Calculated properties

## ordered Pd3Ga0.5Al0.5 (P4/mmm)
r²SCAN results
cell volume per atom: 14.6 Å^3/atom

## C6H2Cl4 (P21/c)
r2SCAN+rVV10 results
cell volume per atom: 15.2 Å^3/atom
lab value: volume = 16.26 Å³/atom (270 K, diffraction)

## Rb2SnAsH (P2_1/m)
r2SCAN+rVV10 results
cell volume per atom: 31.0 Å^3/atom

## Y2Co2SnGeC (Cm)
r²SCAN results
cell volume per atom: 17.3 Å^3/atom

## niobium diselenide (P6_3mc)
r2SCAN+rVV10 results
cell volume per atom: 22.4 Å^3/atom
lab value: NbSe2 (P-6m2): volume = 21.56 Å³/atom (diffraction)

## LuU2N2Se3 (I4/mmm)
r²SCAN results
cell volume per atom: 20.6 Å^3/atom

## Ba3GaGe3 (Imm2)
r²SCAN results
cell volume per atom: 30.8 Å^3/atom

## langbeinite thallium cadmium sulfate
r²SCAN results
cell volume per atom: 14.8 Å^3/atom
lab value: volume = 14.69 Å³/atom (diffraction)

## ordered YRh2Sn0.5Ge1.5 (P-4m2)
r²SCAN results
cell volume per atom: 18.2 Å^3/atom

## NbVPt14 (P4/mmm)
r²SCAN results
cell volume per atom: 15.2 Å^3/atom

## lanthanum aluminum germanide (P6_3/mmc)
r²SCAN results
cell volume per atom: 23.7 Å^3/atom
lab value: LaAlGe (I41md): volume = 23.23 Å³/atom (diffraction)

## Sc2NiGe2 (C2/m)
r²SCAN results
cell volume per atom: 17.0 Å^3/atom

## Tl3NdPm2Te6 (C2/m)
r2SCAN+rVV10 results
cell volume per atom: 35.6 Å^3/atom

## Rh2AuAl3 (P4/mmm)
r²SCAN results
cell volume per atom: 14.2 Å^3/atom

## Ru2HfGa (P4/mmm)
r²SCAN results
cell volume per atom: 15.1 Å^3/atom

## HfTaP (Pnma)
r²SCAN results
cell volume per atom: 16.6 Å^3/atom

## WP4O12 (C2/c)
r2SCAN+U results
cell volume per atom: 13.7 Å^3/atom

## Y4ZnN3 (P6_3/mmc)
r²SCAN results
cell volume per atom: 17.2 Å^3/atom

## MnPd3Ag2 (Cmmm)
r²SCAN results
cell volume per atom: 15.7 Å^3/atom

## Y3RuZn2 (Cmmm)
r²SCAN results
cell volume per atom: 21.6 Å^3/atom

## Nb4AuSnC2 (P-6m2)
r²SCAN results
cell volume per atom: 15.4 Å^3/atom

## Zr2GaAl3 (R-3m)
r²SCAN results
cell volume per atom: 17.4 Å^3/atom

## NaBaSb (P-62m)
r2SCAN+rVV10 results
cell volume per atom: 34.9 Å^3/atom

## ScZr7 (Fm-3m)
r²SCAN results
cell volume per atom: 23.4 Å^3/atom